Simulation summary

- Ni₂InSb in P2₁, pressure: 12 GPa: DFT (PBEsol) density of states within about 0.2 eV of the Fermi level 0.405 states/eV per atom
- AlAsS₂Se₂ in P-4, +1% uniaxial strain parallel to [110]: HSE06@PBE calculated smallest direct gap 1.960 eV
- low quartz (SiO₂): MACE-MPA-0 (machine-learned potential) elastic constant C44 52.40 GPa, Poisson's ratio (Hill average) 0.070, longitudinal speed of sound in a polycrystal 6.076 km/s, transverse speed of sound in a polycrystal 4.131 km/s, elastic Debye temperature 565.0 K; vs observed: C44 = 57.94 GPa (alpha quartz, single crystal), Poisson's ratio = 0.08 (α-quartz, isotropic average), longitudinal speed of sound = 6.02 km/s (from the elastic constants, on a single crystal), transverse speed of sound = 4.09 km/s (295 K, Voigt-Reuss-Hill average of measured elastic constants), Debye temperature = 567 K (from elastic constants, from Voigt-Reuss-Hill speeds of measured elastic constants)
- ordered Si₀.₅Ge₀.₅O₂ in Cmmm, +1.5% uniaxial strain parallel to [001]: DFT (PBE) lowest optical phonon at the zone centre (negative if imaginary) 189.7 cm⁻¹, mean electronic relative permittivity 3.993
- TeMoO6 in Pmm2: DFT (PBE) formation energy -1.3 eV/atom
- Zn₂NBr, isolated sheet, biaxially strained in plane by +1%: HSE06@PBE (remark: doubtful) electron affinity 3.5 eV
- Ba₂ZrSnO₆ in P4/mmm: DFT (PBEsol) volume 14 Å³/atom
- LiCdC12 in P6/mmm: r2SCAN meta-GGA (remark: doubtful: it relaxed to a cell whose proportions differ from the given one's by over 8%) volume 12 Å³/atom